Calculated properties

According to hybrid DFT (HSE06), a neutral V$_\text{Se}$ center (site 1 of 3) in Hg$_7$Se$_3$Te$_4$ (No. 8) (42-atom cell) has a calculated electronic gap between occupied and empty levels of 0.084 eV.
According to DFT (r2SCAN), Ru$_2$Ba$_6$N$_6$O (No. 148) has a magnetic moment per atom of 0.1 μB per atom.
At the DFT (r2SCAN) level, a (100)-oriented surface of ordered Mg$_{0.4}$Cd$_{0.6}$S$_{0.2}$Te$_{0.8}$ (No. 44) (9.0 Å film) shows a surface energy of 0.3 J/m^2.
According to hybrid DFT (HSE06), the Ta-Ru-Co compound Ta$_2$Ru$_3$Co$_3$ (No. 99) has a D(E) averaged from about 0.4 eV below to about 0.4 eV above E$_F$ of 0.613 states/eV per atom.
According to r²SCANh, a neutral Fe-on-Al antisite in FeAlO4 (I41md) (36-atom cell) (remark: not the ground state) has a total spin moment m$_s$ of the cell of 19 μ_B and a largest on-site spin moment of 2.487 μ_B.
According to r²SCAN+D3(BJ)-ATM, a Cd$_\text{Sn}$ center in Ca-La-Pt-Sn compound CaLaPt$_4$Sn$_2$ (No. 187) (1 in 8) has a D(E) averaged from about 0.4 eV below to about 0.4 eV above E$_F$ of 0.456 states/eV per atom.
According to DFT (LDA), AgYTeS (No. 35) has a hole eff. mass (directional harmonic avg.) of 0.429 m_e.
According to HSE12s, the (010) surface of Mo2Si3C5 (Imm2) (15.3 Å film) (remark: doubtful: it includes the strain energy of another functional's geometry) has a surface energy of 1.7 J/m^2.
According to MACE-MPA-0 (machine-learned potential), Ni$_4$Sr$_4$Sb$_3$AsN$_2$ (No. 1) has an enthalpy of formation of -0.6 eV/atom.
At the hybrid DFT (HSE06) level, a neutral Pt vacancy in CaPt3Al2 (P6/mmm) (36-atom cell) shows a D(E) averaged from about 0.4 eV below to about 0.4 eV above E$_F$ of 0.241 states/eV per atom.
According to r²SCAN+D3(BJ), WMo2S5Te (Cm) has an average spacing between adjacent layers of 6.457 Å.
At the DFT (r2SCAN) level, a (110)-oriented surface of V-Mo compound V$_4$Mo$_5$ (No. 139) (12.9 Å film) shows a surface energy of 2.9 J/m^2.
According to DFT-PBEsol, an Au$_\text{Ag}$ center (7-fold site) in lanthanum silver telluride LaAg$_8$Te$_6$ (No. 148) (1 in 16) has a D(E) averaged from about 0.4 eV below to about 0.4 eV above E$_F$ of 0.355 states/eV per atom.
According to r²SCAN+D3(BJ), an Y$_\text{Hf}$ center in ordered Hf$_{0.5}$Zr$_{0.25}$Ti$_{0.25}$Se$_2$ (No. 10) (1 in 6) has a length of lattice vector a of 8.878 Å, a b lattice parameter of 3.738 Å, a lattice parameter c of 8.914 Å, an average of the 6 shortest interatomic distances from the doping site of 2.796 Å and a relative change in volume per atom of 0.393 %.
According to hybrid DFT (HSE06), a neutral Ta-on-Zr antisite (6-fold site) in Zr5TaSb2 (C2/c) (32-atom cell, from the pure elements) (remark: doubtful: it includes the strain energy of another functional's geometry) has a defect formation energy of 1.0 eV.
At the DFT (r2SCAN) level, a (10$\bar{1}$0)-oriented surface of magnesium scandium nitride MgSc$_2$N (No. 194) (13.9 Å film) shows an average nearest-neighbor distance ⟨d$_{NN}$⟩ of 2.416 Å, a film thickness measured between the outermost atomic centers of 12.65 Å and a smallest interatomic separation of 2.110 Å.
At the AM05 level, ZrLi$_2$Na$_2$SO$_3$ (No. 8) (remark: doubtful: it includes the strain energy of another functional's geometry) shows an enthalpy of formation of -2.1 eV/atom.
At the DFT (r2SCAN) level, the Ta-W-Pt compound Ta$_2$WPt (No. 40) shows a D(E) averaged from about 0.4 eV below to about 0.4 eV above E$_F$ of 0.907 states/eV per atom and a ΔE$_{mix}$ vs. Pm$\bar{3}$n W$_3$Pt and Pm$\bar{3}$n Ta$_3$Pt of -12.33 meV atom⁻¹.
According to DFT (LDA), A15 PtMo$_3$ (No. 223) has an atomic volume of 15 A^3/atom. In experiments on it, the volume is 15.50 Å³/atom (diffraction).
According to DFT (r2SCAN), a neutral Se vacancy (site 3 of 3) in Ba2ZnSe3 (Pnma) (48-atom cell) has a calculated largest spacing between adjacent energy levels near the Fermi level of 1.209 eV and a calculated electronic gap between occupied and empty levels of 1.209 eV.
According to DFT (r2SCAN), a (11$\bar{2}$0)-oriented surface of InV$_4$C$_2$Sb (No. 187) (7.7 Å film) has a WF of 4.1 eV.
According to r²SCAN+SOC, a neutral V$_\text{Hg}$ center in Ca-Hg compound CaHg$_2$ (No. 191) (36-atom cell) has a D(E) averaged from about 0.4 eV below to about 0.4 eV above E$_F$ of 0.462 states/eV per atom.
At the DFT-PBEsol level, a (001)-oriented slab of CuBa$_2$P$_2$O$_8$ (about 13 Å thick) (remark: not the ground state) shows a magnetic moment per atom of 0.1 μB per atom.
According to PET-OMAD-S (machine-learned potential), AgPdPb8 (C222) has an atomic volume of 28 A^3/atom.